compound	symmetry	system	measured	functional	volume [Å3/atom]
ordered NbSe0.5S0.5	Pmm2	3/3 SL	-	PET-OMat-S (machine-learned potential)	17.0
PbSnSb2O4Cl2	Amm2	-	-	PBEsol	18.0
MoWN4	P-6m2	1 + 1 superlattice	-	r2SCAN	9.5
BiSbNb2O8	Cm	2/2 SL	-	HSE06	13.9
CrMnWReTa4	Pmm2	3/3 SL	-	r2SCAN	15.5
InNiTi	P6_3/mmc	-	-	r2SCAN	15.7
cubic BAs	F-43m	-	volume 13.63 Å³/atom (diffraction)	r2SCAN	13.7
IrRu2Zr3	P4/mmm	-	-	HSE12s	17.3